Simulation summary

Formula & Symmetry & System & Theory & Remark & Result & experiment \\
\hline
tetragonal Al$_{2}$CuAgS$_{4}$ & I$\bar{4}$2m & - & HSE06 & - & formation energy -0.9 eV per atom & - \\
Rb2Ca2SbBi & P4mm & -3% uniaxial strain along [100] & r2SCAN+D4 & - & static dielectric constant ε$_{0}$ 10 & - \\
tetragonal Au$_{3}$K$_{2}$Cs & P4/mmm & - & HSE06 & - & theoretical bandgap energy 0.0 eV & - \\
PdAu2Zn2 & R-3m & at 1.5 GPa & SevenNet-0 (machine-learned potential) & - & atomic volume 16 Å³ per atom & - \\
orthorhombic CaSrBaF$_{6}$ & Imm2 & - & optB88-vdW & doubtful & direction-averaged hole mass m$_{h}$ (harmonic mean) 3.503 m_e & - \\
chalcopyrite cadmium tin arsenide & - & - & r2SCAN+D3(BJ) & doubtful: it includes the strain energy of another functional's geometry & formation energy -0.2 eV per atom & formation enthalpy = -60.7 kJ/mol \\
palladinite (palladium monoxide) & - & - & PET-OMAD-S (machine-learned potential) & - & K$_{0}$ 167 GPa & - \\
4H-SnS2 & P63mc & +4.5% biaxial strain in the (0001) plane, other dimensions held & r2SCAN+D3(BJ) & - & theoretical bandgap energy 1.3 eV & unstrained SnS2 (4-layer polytype, P63mc): band gap = 2.22 eV (optical absorption) \\
monoclinic NiCoZr$_{2}$ & P2$_{1}$/m & under 4 GPa & PBEsol & without LO-TO splitting & ω$_{max}$(Γ) 236 cm⁻¹ & - \\
MnRhCoSi & F-43m & - & OFR2 & - & D(E) averaged from about 0.2 eV below to about 0.2 eV above E$_{F}$ 0.249 states/eV per atom; Fermi velocity averaged over the Fermi surface 6.393 10⁵ m/s; spin polarization ratio near the Fermi energy 99.82 %; largest single-site spin moment (m$_{max}$) 3.360 μB & - \\
D022 VAl3 & I4/mmm & +1% biaxial strain in the (110) plane & PBEsol & - & frequency of the lowest Γ-point optical mode (negative values denote imaginary frequencies) 213.5 cm⁻¹ & - \\
monoclinic ZnN$_{6}$ & P2$_{1}$/c & under uniaxial strain of -0.75% in the [010] direction & r2SCAN+D3(BJ) & - & first-shell Zn bond distance (max.) 2.035 Å; ⟨ε$_{⊥}$⟩ 0.257 % & - \\
monoclinic FeMn$_{2}$CrHf$_{2}$ & C2/m & - & MACE-MPA-0 (machine-learned potential) & - & frequency of the lowest Γ-point optical mode (negative values denote imaginary frequencies) 121.5 cm⁻¹ & - \\
rhombohedral CrAuO$_{2}$ & R$\bar{3}$m & - & PBEsol+DMFT & not the ground state & largest screened d-shell local moment in the paramagnetic phase 2.915 μB; largest instantaneous d-shell magnetic moment 3.056 μB & - \\
rhombohedral Au$_{2}$Pt$_{3}$ & R$\bar{3}$m & shear strain of +4.5% between the [11$\bar{2}$0] and [0001] directions & r2SCAN & - & frequency of the lowest Γ-point optical mode (negative values denote imaginary frequencies) 24.00 cm⁻¹ & - \\
tetragonal Al$_{2}$Ag$_{4}$YGd$_{5}$ & I4/mmm & - & PBEsol & - & ρ$_{calc}$ 8.079 g cm⁻³; mean nearest-neighbour distance 3.111 Å; lattice parameter a 5.082 Å; c-axis length 21.66 Å; average distance between Y and its 8 nearest neighbours 3.125 Å; average distance between Gd and its 8 nearest neighbours 3.115 Å & - \\
tetragonal Na$_{2}$FrAsO$_{4}$ & I$\bar{4}$2m & - & PBEsol & - & isotropic shear modulus μ (Hill approximation) 18.86 GPa; E$_{VRH}$ 49.43 GPa; C$_{11}$ 79.30 GPa; C$_{12}$ 35.32 GPa; C$_{13}$ 27.94 GPa & - \\
trigonal Ge$_{3}$C & P$\bar{3}$m1 & - & GFN1-xTB (tight binding) & - & D(E) averaged from about 0.2 eV below to about 0.2 eV above E$_{F}$ 0.141 states/eV per atom; isotropic shear modulus μ (Hill approximation) 32.15 GPa; E$_{VRH}$ 86.70 GPa; C$_{11}$ 132.1 GPa; C$_{12}$ 85.70 GPa; C$_{13}$ 56.42 GPa & - \\
trigonal InYSe$_{3}$ & P3m1 & - & MACE-MPA-0+D3(BJ) (machine-learned potential) & - & C$_{44}$ 9.18 GPa; isotropic Poisson ratio (VRH) 0.335 & - \\
Cd2ZnTe3 & P3m1 & +1% biaxial strain in the (0001) plane, other dimensions held & HSE06 & - & mean nearest-neighbour distance 2.767 Å; minimum first-shell distance around Zn 2.672 Å; first-shell Zn bond distance (max.) 2.761 Å & - \\
orthorhombic TiHf$_{2}$Si$_{6}$ & C222 & - & HISS & - & D(E) averaged from about 0.2 eV below to about 0.2 eV above E$_{F}$ 0.290 states/eV per atom & - \\
SrZnW2O8 & I-4 & - & PBEsol & - & formation energy -2.2 eV per atom & - \\
rhombohedral PtN$_{2}$O$_{2}$ & R$\bar{3}$m & - & HLE17 & - & theoretical bandgap energy 1.9 eV & - \\
tetragonal SnBeSb$_{2}$ & I$\bar{4}$2d & - & HSE06 & - & formation energy 0.0 eV per atom & - \\
tetragonal Rb$_{4}$OCl$_{2}$ & I4/mmm & - & DD-RSH-CAM & - & theoretical minimum direct band gap 3.738 eV & - \\
tetragonal ZnWTa$_{2}$ & P4/mmm & - & r2SCAN+SOC & - & atomic volume 16 Å³ per atom & - \\
monoclinic InLaSe$_{2}$ & P2$_{1}$ & - & PBEsol & doubtful: it relaxed to a cell whose proportions differ from the given one's by over 8% & isotropic shear modulus μ (Hill approximation) 34.83 GPa; E$_{VRH}$ 84.85 GPa; isotropic Poisson ratio (VRH) 0.218; v$_{L}$ (polycrystal) 3.822 km/s; transverse sound velocity v$_{t}$ of the polycrystalline aggregate 2.294 km/s & - \\
trigonal Mg$_{3}$P$_{2}$ (magnesium phosphide) & P$\bar{3}$m1 & - & PET-OMAD-S (machine-learned potential) & - & atomic volume 19 Å³ per atom & Mg3P2 (Pn-3m): volume = 20.75 Å³/atom (diffraction) \\
orthorhombic SiN (silicon mononitride) & Pnnm & - & r2SCAN+D3(BJ) & - & atomic volume 12 Å³ per atom & - \\
zinc blende cadmium selenide & - & +1% (110) biaxial strain & AM05 & - & theoretical bandgap energy 0.6 eV & unstrained CdSe (sphalerite, F-43m): band gap = 1.7 eV (300 K, direct) \\
orthorhombic MgIr$_{3}$ & Cmmm & cell parameters taken from Ir$_{3}$Zn & mBEEF & - & D(E) averaged from about 0.2 eV below to about 0.2 eV above E$_{F}$ 0.687 states/eV per atom; Fermi velocity averaged over the Fermi surface 5.468 10⁵ m/s & - \\
rhombohedral NiRh$_{3}$La$_{2}$ & R$\bar{3}$m & - & MACE-MPA-0 (machine-learned potential) & - & C$_{44}$ 25.81 GPa; isotropic Poisson ratio (VRH) 0.377; v$_{L}$ (polycrystal) 4.150 km/s; transverse sound velocity v$_{t}$ of the polycrystalline aggregate 1.847 km/s; Θ$_{D}$ (elastic) 234.5 K & - \\